## löllingite (iron diarsenide)
DFT-PBEsol results
elastic Debye temperature θD: 534.5 K
measured: Debye temperature = 510 K (single crystal, calorimetric, specific heat)

## PbGeSi₂O₈ (Pm, #6)
PET-OMAD-S+D3(BJ) (machine-learned potential) results
Hill-averaged shear modulus GH: 125.8 GPa
aggregate Young's modulus Y (VRH): 316.9 GPa